Calculations on GaInNAs in Cm with r2SCAN meta-GGA yield a lattice constant a of 13.83 Å, a lattice constant b of 3.731 Å and a lattice constant c of 6.548 Å.
Calculations on Hf replacing Ca (Hf_Ca) in calcium silver germanide CaAgGe₂ in Pnma (1 in 8) with r2SCAN meta-GGA yield a lattice constant a of 6.891 Å, a lattice constant b of 4.345 Å, a lattice constant c of 11.11 Å, a mean distance from the doped site to its 14 nearest neighbours of 3.256 Å and a change in volume per atom of -2.623 %.
Calculations on Pb4SSe3 in Imm2 with DFT (PBEsol) yield a lattice constant a of 6.056 Å, a lattice constant b of 12.11 Å and a lattice constant c of 6.057 Å.
Calculations on Ag₂Cr₂O₇ (silver bichromate) in P1̄ with r2SCAN meta-GGA yield a lattice constant a of 6.791 Å, a lattice constant b of 6.983 Å and a lattice constant c of 7.054 Å.
With r2SCAN meta-GGA, we obtain for intermetallic BaAu in Pnma a lattice constant a of 8.384 Å, a lattice constant b of 4.976 Å and a lattice constant c of 6.425 Å. Experiment gives it a = 8.331, b = 4.931, c = 6.393 Å (diffraction, on the paper's own axes).
Calculations on BaPd5Ga2 in Immm with r2SCAN meta-GGA yield a lattice constant a of 4.036 Å, a lattice constant b of 7.105 Å and a lattice constant c of 10.34 Å.
Calculations on intermetallic Co₅Ag₃ in P3m1 with r2SCAN meta-GGA yield a lattice constant a of 2.655 Å and a lattice constant c of 17.55 Å.
With r2SCAN meta-GGA, we obtain for In replacing Sc (In_Sc) (next to 4 As and 2 S) in Sc₄As₃S in Cmmm (1 in 16) a lattice constant a of 7.697 Å, a lattice constant b of 10.85 Å, a lattice constant c of 3.856 Å, a mean distance from the doped site to its 6 nearest neighbours of 2.793 Å and a change in volume per atom of 1.476 %.
With r2SCAN+rVV10, we obtain for Ge2SnF8 in C2/m a lattice constant a of 9.184 Å, a lattice constant b of 7.175 Å, a lattice constant c of 5.093 Å, a density of 4.249 g/cm³, a mean distance to the nearest neighbour of 1.927 Å and a β of the conventional cell of 104.3 °.
Calculations on La substituting for Ba in Ba2Zn6Sn3 in P31m (1 in 6) with r2SCAN meta-GGA yield a lattice constant a of 8.190 Å, a lattice constant c of 4.596 Å, a mean distance from the doped site to its 15 nearest neighbours of 3.438 Å and a change in volume per atom of -1.304 %.
With r2SCAN meta-GGA, we obtain for Co substituting for Mn (next to 10 Ir and 2 Mn) in Mn3Ir5 in Cmmm (1 in 12) a lattice constant a of 7.362 Å, a lattice constant b of 7.767 Å, a lattice constant c of 3.875 Å, a mean distance from the doped site to its 12 nearest neighbours of 2.682 Å and a change in volume per atom of -0.320 %.
Calculations on Br replacing Te (Br_Te) in palladium telluride Pd₂Te₃ in R3̄c (1 in 18) with DFT (PBEsol) yield a lattice constant a of 7.140 Å, a lattice constant c of 16.16 Å, a mean distance from the doped site to its 4 nearest neighbours of 2.809 Å and a change in volume per atom of -0.263 %.
With r2SCAN meta-GGA, we obtain for Cd replacing Ge (Cd_Ge) in hafnium cobalt germanide Hf₄Co₇Ge₆ in Im3̄m (1 in 12) a lattice constant a of 7.808 Å, a mean distance from the doped site to its 5 nearest neighbours of 2.612 Å and a change in volume per atom of 1.130 %.
With r2SCAN meta-GGA, we obtain for La substituting for Y in YCuW2O8 in P2/c (1 in 4) a lattice constant a of 4.982 Å, a lattice constant b of 5.966 Å, a lattice constant c of 10.97 Å, a mean distance from the doped site to its 6 nearest neighbours of 2.411 Å and a change in volume per atom of 1.964 %.
With DFT (PBEsol), we obtain for a (0001)-oriented film of lanthanum palladium phosphide La₂Pd₆P (about 11 Å thick (on the ordered crystal's own axes)) a lattice constant a of 5.740 Å, a mean distance to the nearest neighbour of 2.489 Å and a height between the outermost atoms of 8.787 Å.
Calculations on Sn replacing As (Sn_As) (site 3 of 3) in Al₄Ga₂P₃As₃ in Pm (1 in 6) with r2SCAN meta-GGA yield a lattice constant a of 6.824 Å, a lattice constant b of 3.956 Å, a lattice constant c of 9.812 Å, a mean distance from the doped site to its 4 nearest neighbours of 2.583 Å and a change in volume per atom of 2.252 %.
With r2SCAN meta-GGA, we obtain for alpha-TeO2 in P41212 a lattice constant a of 4.845 Å and a lattice constant c of 7.702 Å. Experimentally, TeO2 (P41212) has a = 4.81, c = 7.613 Å (paratellurite, tetragonal).
With r2SCAN meta-GGA, we obtain for Mg2Si in P-62m a lattice constant a of 7.025 Å, a lattice constant c of 4.098 Å, a density of 2.182 g/cm³, a mean distance to the nearest neighbour of 2.730 Å and a shortest distance between two atoms of 2.656 Å. Experimentally, Mg2Si (cubic, Fm-3m) has a density of 1.94 g/cm³ (298 K).
With r2SCAN meta-GGA, we obtain for Ge replacing B (Ge_B) in Al₃B₂As₅ in I4̄m2 (1 in 10) a lattice constant a of 3.771 Å, a lattice constant c of 27.20 Å, a mean distance from the doped site to its 4 nearest neighbours of 2.493 Å and a change in volume per atom of 1.929 %.
Calculations on the barium scandium bismuth oxide Ba₂ScBiO₆ in R3̄ with DFT (PBEsol) yield a lattice constant a of 5.904 Å and a lattice constant c of 14.43 Å.
Calculations on Mg2ScCu9 in C2/m with r2SCAN meta-GGA yield a lattice constant a of 8.480 Å, a lattice constant b of 4.896 Å and a lattice constant c of 8.471 Å.
With r2SCAN meta-GGA, we obtain for intermetallic La₃Ga₃Al in P1̄ a lattice constant a of 4.645 Å, a lattice constant b of 6.070 Å and a lattice constant c of 14.00 Å.
With r2SCAN meta-GGA, we obtain for ordered TiPtGe₀.₂₅Si₀.₇₅ in R3m a lattice constant a of 4.162 Å and a lattice constant c of 40.81 Å.
With DFT (PBEsol), we obtain for the potassium sodium niobium oxide K₂NaNbO₄ in I4̄ a lattice constant a of 5.717 Å, a lattice constant c of 9.268 Å, a density of 2.829 g/cm³, a mean distance to the nearest neighbour of 2.112 Å and a shortest distance between two atoms of 1.855 Å.